HgPt (P4/mmm, tetragonal) by revPBE+D3 => lattice constant a 2.970 Å, lattice constant c 3.878 Å [observed: a = 2.971, c = 3.825 Å (diffraction)]
KH3Se2O6 (Pbcn, orthorhombic) by PBE0 => calculated band gap 7.24 eV [observed: optical gap = 4.88 eV (single crystal, 293 K, optical absorption edge)]
orthorhombic Ta3N5 by DFT (PBEsol) => formation energy -1.15 eV per atom [observed: formation enthalpy = -849.8 kJ/mol, or -1.101 eV/atom (powder, high-temperature oxide melt drop solution calorimetry)]
phenacite (Be2SiO4) by B3LYP => volume 8.9 Å³ per atom [observed: volume = 8.82 Å³/atom (diffraction)]
AuTeI (P21/c, monoclinic) by PBE+D3 => volume 31.6 Å³ per atom [observed: volume = 32.36 Å³/atom (diffraction)]
LiAlSi2O6 (C2/c) by optB88-vdW => bulk modulus 140 GPa [observed: bulk modulus = 144 GPa (spodumene HT-C2/c)]
SnCs2I6 (Fm-3m, cubic), geometry: r2SCAN-rVV10 by hybrid DFT (HSE06) => calculated least direct gap 0.77 eV
W2Na2O7 (Cmce, orthorhombic) by DFT (PBEsol) => volume 14.5 Å³ per atom [observed: volume = 14.36 Å³/atom (diffraction)]
cubic spinel Cr2CdO4 by r2SCAN+D3 => spin moment of Cr 2.43 μB
chalcopyrite AlAgS2 by B3LYP => lattice constant a 5.825 Å, lattice constant c 10.523 Å [observed: a = 5.707, c = 10.28 Å (chalcopyrite, 298 K)]
Ce3Al (P63/mmc) by BLYP => spin moment of Ce 0.73 μB
tremolite (Ca2Mg5Si8O24H2) by r2SCAN+rVV10 => cohesive energy 6.09 eV per atom